Calculated properties

Formula, Symmetry, System, Theory, Remark, Result, measured
Mo₂TiS₈, P3̄m1, at 1 GPa, r²SCAN+D3(BJ), -, average volume per atom 22.6 Å^3/atom, -
Zr₂Ti₃SSe₉, P3m1, in the Hf₃Zr₂SSe₉ lattice, HSE06+D3(BJ), -, calculated Eg (direct) 0.788 eV, -
Cr3Ge, Fm-3m, -, PBEsol, -, element-resolved orbital moment for the most magnetic element 0.001 Bohr magnetons, -
GeSi₂O₆, C222, (001) in-plane biaxial strain of +1.6%, r2SCAN, -, effective mass of electrons 0.54 mₑ, -
Mg₆Ba₂Si₂Ge, Cm, -, PBEsol, -, density of states within about 0.4 eV of the Fermi energy 0.400 states/eV per atom, -
Sn₅CuCo₄, P4/mmm, -, r2SCAN, -, calculated band-gap energy 0.00 eV, -
W₅Ti₂, C2/m, -, PBEsol, -, bulk modulus B0 247 GPa, -
Al₂CdO₄, Imma, -, LDA, doubtful: it includes the strain energy of another functional's geometry, formation enthalpy -2.52 eV per atom, "Al2CdO4 (Fd-3m): formation enthalpy = -1917 kJ/mol (298 K, Kubaschewski's thermochemical tables)"
ZnAgSc₂, Pmma, -, MACE-MPA-0 (machine-learned potential), without LO-TO splitting, ω_max(Γ) 187 cm⁻¹, -
Cd₄Hg₂S₃Se₃, P3m1, in the Hg₂Zn₄S₃Se₃ lattice, HSE06, -, avg. NN distance rNN 2.462 angstrom; average distance from the Cd site to its 4 nearest neighbors 2.485 angstrom, -
Cu₄Ni₃Ir, I4/mmm, at 15 GPa, r2SCAN, -, calculated band-gap energy 0.00 eV, -
VTe2, Pnnm, on the lattice of MnTe2, PBEsol, -, calculated band-gap energy 0.00 eV, -
K₄HClBr₂, P2/m, -, r²SCAN-L, -, average volume per atom 31.3 Å^3/atom, -
ZnMo₂N, P6₃/mmc, -, r2SCAN, -, average volume per atom 12.5 Å^3/atom, -
In₃FeZr₂, P6₃/mmc, -, PBEsol, not the ground state, bulk modulus B0 106 GPa, -
Lu₃PBi₂, P3̄m1, (0001) in-plane biaxial strain of -2.25%, revTPSS, -, density of states within about 0.2 eV of the Fermi energy 0.252 states/eV per atom, -
Fe₃B, I4̄2m, "(100) biaxial strain, ε∥ = -3.6%, ε⊥ = 0", HISS, -, calculated band-gap energy 0.00 eV, -
YGa3, Pm-3m, -, PET-MAD-S 1.6 (machine-learned potential), -, average volume per atom 19.3 Å^3/atom, -
MoCsSO₆, P312, -, LAK, -, total magnetic moment per atom 0.11 μ_B/atom, -
PtNi₅Fe, Imm2, -, r2SCAN, -, total magnetic moment per atom 0.99 μ_B/atom, -
NiCo₂Nb₃Si₃, P3m1, -, LDA, -, density of states within about 0.2 eV of the Fermi energy 0.444 states/eV per atom, -
Ti3Pd2PtGe2Si, Amm2, +3% uniaxial strain along [001], PET-OMat-S (machine-learned potential), -, average volume per atom 15.7 Å^3/atom, -
Pd₂TiZrSi₂, P4̄m2, -, PBEsol, doubtful, effective mass of electrons 0.83 mₑ, -
Al₃Cu₄, C2/m, -, PET-MAD-S 1.6 (machine-learned potential), doubtful: it relaxed to a cell whose proportions differ from the given one's by over 8%, Debye temperature (elastic) 347.5 K, -
Al₂Mn₃B₂, Cmmm, spin polarisation off, vdW-DF-cx, -, density of states within about 0.4 eV of the Fermi energy 0.874 states/eV per atom, -
Ag2MgSiS4, Pmn21, -, PET-OMAD-S (machine-learned potential), -, average volume per atom 21.0 Å^3/atom, -
CuAsSe₄, I4̄, -, PBEsol+DMFT, -, largest paramagnetic-state d-shell local moment at long times 0.038 Bohr magnetons; maximum instantaneous local moment of a d shell 0.453 Bohr magnetons; quasi-particle mass in units of the bare band mass 1.006, -
beta-tin Si, I4₁/amd, -, HSE12, -, average volume per atom 15.0 Å^3/atom, "Si (Fd-3m): volume = 20.02 Å³/atom (298 K, diffraction)"
SmSeF, P4/nmm, -, PBEsol, -, D_calc 7.441 g/cc; avg. NN distance rNN 2.651 angstrom; lattice constant a 3.946 angstrom; lattice parameter c 7.117 angstrom; average distance from the Se site to its 13 nearest neighbors 3.202 angstrom, "a = 3.97, c = 7.1 Å (PbFCl type)"
Bi₃Al₂Ga, P3m1, -, r²SCAN0, -, calculated Eg (direct) 0.547 eV, -
stannite ZnCu₂SiS₄, -, (110) in-plane biaxial strain of -1.6%, revTPSS, -, calculated band-gap energy 1.36 eV, "unstrained ZnCu2SiS4 (α, orthorhombic): band gap = 3.25 eV"
double perovskite UMgBa₂O₆, -, (111) in-plane biaxial strain of +2%, r²SCANh, -, calculated Eg (direct) 3.303 eV, -